{"compound": "NbCoSi", "space_group": "F-43m", "system": "uniaxial strain ε = +3% along [111]", "method": "PET-OMat-S (machine-learned potential)", "volume [Å^3/atom]": 15.2}
{"compound": "nickel dioxide (NiO2)", "space_group": "P6_3mc", "system": "+1.5% (0001) biaxial strain", "method": "rVV10", "remark": "doubtful: it relaxed to a cell whose proportions differ from the given one's by over 8%", "volume [Å^3/atom]": 10.2}
{"compound": "InAlPAs", "space_group": "Pmm2", "method": "PET-MAD-S 1.6 (machine-learned potential)", "volume [Å^3/atom]": 24.2}
{"compound": "selenium (Se)", "space_group": "C222_1", "method": "rev-vdW-DF2", "remark": "doubtful: it relaxed to a cell whose proportions differ from the given one's by over 8%", "volume [Å^3/atom]": 28.7, "experiment": "Se (P21/c): volume = 29.25 Å³/atom (150 K, diffraction)"}
{"compound": "RbRhTe2", "space_group": "R3m", "method": "DFT (r2SCAN)", "volume [Å^3/atom]": 29.6}
{"compound": "Hf5In", "space_group": "P-62m", "method": "DFT-PBEsol", "volume [Å^3/atom]": 21.4}
{"compound": "BeAl2Te3Se", "space_group": "P1", "system": "uniaxial strain ε = -3% along [100]", "method": "DFT (r2SCAN)", "volume [Å^3/atom]": 27.2}
{"compound": "VMoSi4C6", "space_group": "P3m1", "method": "PET-OMat-S (machine-learned potential)", "volume [Å^3/atom]": 11.1}
{"compound": "CaAlInO4", "space_group": "P21/m", "method": "DFT (r2SCAN)", "volume [Å^3/atom]": 12.1}
{"compound": "Mg2Pt3Si", "space_group": "R-3m", "method": "SevenNet-l3i5 (machine-learned potential)", "volume [Å^3/atom]": 16.4}
{"compound": "In2PSb", "space_group": "I-42d", "method": "hybrid DFT (HSE06)", "volume [Å^3/atom]": 30.0}
{"compound": "HgF", "space_group": "I4/mmm", "method": "HSE06+D3", "volume [Å^3/atom]": 19.2, "experiment": "volume = 18.25 Å³/atom (diffraction)"}